DFT results

formula; space group; case; functional; remark; result; measured
trigonal GaYN2; #156; -; DFT (LDA); -; "stiffness matrix element C33 193.1 GPa; stiffness matrix element C44 28.97 GPa; ν_H 0.374; isotropic aggregate V_P 5.878 km/s; transverse acoustic velocity v_T in polycrystalline form 2.640 km/s; elastic Debye temperature θ_D 365.7 K"; -
wurtzite aluminum phosphide; #186; -; DFT (PBEsol); -; "stiffness matrix element C33 172.2 GPa; stiffness matrix element C44 36.14 GPa"; -
rhombohedral lithium bismuthate; #167; -; DFT (PBEsol); -; "stiffness matrix element C33 165.8 GPa; stiffness matrix element C44 78.86 GPa; ν_H 0.266; isotropic aggregate V_P 5.250 km/s; transverse acoustic velocity v_T in polycrystalline form 2.965 km/s; elastic Debye temperature θ_D 428.9 K"; -
rhombohedral silver bifluoride; #166; -; DFT (PBE); -; "stiffness matrix element C33 56.67 GPa; stiffness matrix element C44 3.90 GPa; ν_H 0.435; isotropic aggregate V_P 3.268 km/s; transverse acoustic velocity v_T in polycrystalline form 1.106 km/s; elastic Debye temperature θ_D 151.9 K"; -
Na2BaNI; P4/mmm; -; DFT (PBEsol); -; "stiffness matrix element C33 82.24 GPa; stiffness matrix element C44 18.77 GPa"; -
CuAu-ordered InGaP2; #115; -; DFT (PBE); -; "stiffness matrix element C33 104.7 GPa; stiffness matrix element C44 49.97 GPa; ν_H 0.255; Vickers hardness (empirical model) 5.895 GPa; isotropic aggregate V_P 5.225 km/s; transverse acoustic velocity v_T in polycrystalline form 2.997 km/s"; -
rhombohedral Al2PSb; #160; under 2 GPa; DFT (PBE); -; "stiffness matrix element C33 137.5 GPa; stiffness matrix element C44 32.13 GPa"; -
trigonal magnesium germanium nitride; #156; -; DFT (PBEsol); -; "stiffness matrix element C33 281.2 GPa; stiffness matrix element C44 55.05 GPa"; -
WZ aluminum arsenide; -; -; DFT (PBE); -; "stiffness matrix element C33 141.2 GPa; stiffness matrix element C44 31.76 GPa"; -
Ru4GeSi3; R3; -; DFT (r2SCAN); -; "stiffness matrix element C33 394.7 GPa; stiffness matrix element C44 97.29 GPa"; -
trigonal WSSe; #164; -; DFT (LDA); -; "stiffness matrix element C33 51.92 GPa; stiffness matrix element C44 14.69 GPa; ν_H 0.245"; -
tetragonal Cd2SeS; #115; -; rev-vdW-DF2; -; "stiffness matrix element C33 61.93 GPa; stiffness matrix element C44 21.21 GPa; ν_H 0.372; isotropic aggregate V_P 3.747 km/s; transverse acoustic velocity v_T in polycrystalline form 1.694 km/s; elastic Debye temperature θ_D 188.0 K"; -
LiInO2; R-3m; -; DFT (PBEsol); -; "stiffness matrix element C33 143.5 GPa; stiffness matrix element C44 33.86 GPa; ν_H 0.295; isotropic aggregate V_P 5.329 km/s; transverse acoustic velocity v_T in polycrystalline form 2.874 km/s; elastic Debye temperature θ_D 431.0 K"; -
trigonal titanium diselenide; #164; fixed HfSe2 cell; PBE+D3(BJ); -; "stiffness matrix element C33 11.17 GPa; stiffness matrix element C44 8.61 GPa"; unstrained TiSe2 (trigonal, P-3m1): C33 39 GPa (single crystal, inelastic neutron scattering), C44 14.3 GPa (single crystal, inelastic neutron scattering)
tetragonal barium aluminum tantalate; #123; -; DFT (PBEsol); -; "stiffness matrix element C33 248.2 GPa; stiffness matrix element C44 124.0 GPa; ν_H 0.228; isotropic aggregate V_P 6.564 km/s; transverse acoustic velocity v_T in polycrystalline form 3.896 km/s; elastic Debye temperature θ_D 550.5 K"; -
rhombohedral SnGeSi6; #160; -; DFT (PBE); -; "stiffness matrix element C33 156.3 GPa; stiffness matrix element C44 47.21 GPa; ν_H 0.222; Vickers hardness (empirical model) 7.792 GPa; isotropic aggregate V_P 6.597 km/s; transverse acoustic velocity v_T in polycrystalline form 3.946 km/s"; -
rhombohedral magnesium hafnate; #161; -; DFT (PBEsol); -; "stiffness matrix element C33 256.9 GPa; stiffness matrix element C44 95.58 GPa; ν_H 0.267; isotropic aggregate V_P 6.256 km/s; transverse acoustic velocity v_T in polycrystalline form 3.528 km/s; elastic Debye temperature θ_D 520.1 K"; -
tetragonal zinc iodide; #137; -; DFT (LDA); -; "stiffness matrix element C33 19.61 GPa; stiffness matrix element C44 8.72 GPa; ν_H 0.283"; -
CdZnS2; P-4m2; on the lattice of CdZnSe2; DFT (PBEsol); -; "stiffness matrix element C33 59.34 GPa; stiffness matrix element C44 31.69 GPa; ν_H 0.214; isotropic aggregate V_P 4.106 km/s; transverse acoustic velocity v_T in polycrystalline form 2.477 km/s; elastic Debye temperature θ_D 278.7 K"; -
rhombohedral SnSi3; #160; -; DFT (PBE); -; "stiffness matrix element C33 150.1 GPa; stiffness matrix element C44 41.62 GPa"; -
gray selenium; -; -; DFT (PBEsol); doubtful: it relaxed to a cell whose proportions differ from the given one's by over 8%; "stiffness matrix element C33 103.7 GPa; stiffness matrix element C44 38.69 GPa; ν_H 0.225"; C33 74.1 GPa, C44 18.3 GPa (single crystal), Poisson's ratio 0.27
α-germanium telluride; #160; -; DFT (PBEsol); -; "stiffness matrix element C33 58.60 GPa; stiffness matrix element C44 43.08 GPa; ν_H 0.196; isotropic aggregate V_P 3.772 km/s; transverse acoustic velocity v_T in polycrystalline form 2.320 km/s; elastic Debye temperature θ_D 257.4 K"; Poisson's ratio 0.25 (rhombohedral, ceramic, 300 K, derived from ultrasonic sound velocities), longitudinal speed of sound 3.3 km/s (polycrystal, resonant ultrasound spectroscopy), transverse speed of sound 1.959 km/s (rhombohedral, ceramic, 300 K, ultrasonic flaw detector), Debye temperature 205 K (trigonal, distorted NaCl, calorimetric, 3-D Debye fit to heat capacity, 50 K to room temperature)
1T-SnSSe; -; -; vdW-DF-cx; -; "stiffness matrix element C33 32.15 GPa; stiffness matrix element C44 12.37 GPa"; -
InS; P63/mmc; -; rev-vdW-DF2; -; "stiffness matrix element C33 38.64 GPa; stiffness matrix element C44 10.20 GPa; ν_H 0.278"; -
trigonal Al2PAs; #156; -; DFT (PBEsol); -; "stiffness matrix element C33 158.9 GPa; stiffness matrix element C44 33.21 GPa; ν_H 0.280; Vickers hardness (empirical model) 6.177 GPa; isotropic aggregate V_P 6.605 km/s; transverse acoustic velocity v_T in polycrystalline form 3.654 km/s"; -
TiO2; P42/mnm; on the lattice of SnO2; DFT (r2SCAN); -; "stiffness matrix element C33 266.4 GPa; stiffness matrix element C44 93.71 GPa; ν_H 0.181; isotropic aggregate V_P 7.732 km/s; transverse acoustic velocity v_T in polycrystalline form 4.825 km/s; elastic Debye temperature θ_D 688.5 K"; "unstrained TiO2 (P42/mnm): C44 123.8 GPa (single crystal, 300 K); unstrained TiO2 (rutile, P42/mnm): C33 483.95 GPa (single crystal, 298 K), Poisson's ratio 0.29 (isotropic polycrystalline average), longitudinal speed of sound 9.26 km/s (polycrystal, Hill average from single-crystal data), transverse speed of sound 5.04 km/s (isotropic polycrystalline average), Debye temperature 760 K"
1T-tin disulfide; -; -; optB88-vdW; -; "stiffness matrix element C33 33.05 GPa; stiffness matrix element C44 12.89 GPa; ν_H 0.251"; C33 39 GPa (2H (also labelled 1T), trigonal berndtite, single crystal, 295 K, rho*v_L^2 from time-domain Brillouin scattering velocity)
chalcopyrite silver gallium selenide; #122; -; DFT (r2SCAN); -; "stiffness matrix element C33 67.81 GPa; stiffness matrix element C44 20.93 GPa; ν_H 0.363; isotropic aggregate V_P 3.818 km/s; transverse acoustic velocity v_T in polycrystalline form 1.771 km/s; elastic Debye temperature θ_D 203.5 K"; C33 70.7 GPa (inelastic neutron scattering), C44 21.2 GPa (inelastic neutron scattering), Debye temperature 156 K (chalcopyrite)
trigonal SnCe2O6; #164; -; DFT (PBEsol); -; "stiffness matrix element C33 246.9 GPa; stiffness matrix element C44 101.6 GPa; ν_H 0.338; isotropic aggregate V_P 6.253 km/s; transverse acoustic velocity v_T in polycrystalline form 3.090 km/s; elastic Debye temperature θ_D 445.4 K"; -
rhombohedral CdPbS2; #166; fixed PbZnS2 cell; DFT (PBEsol); -; "stiffness matrix element C33 143.9 GPa; stiffness matrix element C44 53.46 GPa; ν_H 0.360; isotropic aggregate V_P 4.502 km/s; transverse acoustic velocity v_T in polycrystalline form 2.107 km/s; elastic Debye temperature θ_D 258.7 K"; -
hexagonal scandium nitride; #186; fixed InN cell; DFT (r2SCAN); -; "stiffness matrix element C33 135.4 GPa; stiffness matrix element C44 61.94 GPa; ν_H 0.278; isotropic aggregate V_P 7.555 km/s; transverse acoustic velocity v_T in polycrystalline form 4.192 km/s; elastic Debye temperature θ_D 556.5 K"; unstrained ScN (Fm-3m): Debye temperature 721 K
trigonal AlGa2N3; #156; -; DFT (PBEsol); -; "stiffness matrix element C33 406.7 GPa; stiffness matrix element C44 94.61 GPa"; -